Simulation summary

Al₂Ga₂N₃P (R3m, rhombohedral), (0001) in-plane biaxial strain of +0.5% by PET-MAD-S 1.6 (machine-learned potential) -> atomic volume 12.8 Å3/atom
CuCo₄Se₈ (F4̄3m, cubic), uniaxial [001] strain of +1.2% by DFT (PBEsol) -> atomic volume 18.0 Å3/atom
Si₅Ge₆C (P3m1, trigonal), uniaxial [0001] strain of -0.75% by SOGGA -> atomic volume 19.5 Å3/atom
C₂₂H₁₈Cl₂N₂Pd (P1̄, triclinic) by SevenNet-l3i5+D3(BJ) (machine-learned potential) -> atomic volume 9.7 Å3/atom; vs experimental value: volume 10.53 Å³/atom (200 K, diffraction)
C10H9NO2 (P21), at 2 GPa by BEEF-vdW -> atomic volume 9.2 Å3/atom; vs experimental value: C10H9NO2 (P21) at ambient pressure: volume 9.85 Å³/atom (294 K, diffraction)
Al₆CrTi (P4/mmm, tetragonal) by TM -> atomic volume 14.8 Å3/atom
MoN (P63/mmc) by CHGNet 0.3.0 (machine-learned potential) -> atomic volume 10.2 Å3/atom; vs experimental value: MoN (P63mc): volume 10.01 Å³/atom (diffraction)
Al₃Cu₂NiHfSc₂ (Amm2, orthorhombic), (001) in-plane biaxial strain of +2.4% by PET-OMat-S (machine-learned potential) -> atomic volume 16.8 Å3/atom
ordered Sr₀.₅Ca₁.₅VO₄ (Amm2, orthorhombic) by DFT (PBEsol) -> atomic volume 12.0 Å3/atom
GaNaSbH (P6₃mc, hexagonal) by SevenNet-l3i5 (machine-learned potential) -> atomic volume 22.5 Å3/atom
ReAgO₄ (I4₁cd, tetragonal) by DFT (PBEsol) -> atomic volume 16.7 Å3/atom; vs experimental value: ReAgO4 (I41/a): volume 14.18 Å³/atom (297 K, diffraction)
Ba₃As₂S₈ (P3̄m1, trigonal), (0001) in-plane biaxial strain of +0.75% by PET-MAD-S 1.6+D3(BJ) (machine-learned potential) -> atomic volume 26.8 Å3/atom
W2Fe6SiGe3 (I4mm) by MACE-MPA-0 (machine-learned potential) -> atomic volume 11.8 Å3/atom
PtFeBaO₆ (P3̄1c, trigonal), AFM, alternating (0001) planes by r2SCAN meta-GGA -> atomic volume 14.4 Å3/atom
La₂Te₂S (R3̄m, rhombohedral) by rev-vdW-DF2 -> atomic volume 34.8 Å3/atom
CoVGe (P6₃mc, hexagonal) by r2SCAN meta-GGA -> atomic volume 13.0 Å3/atom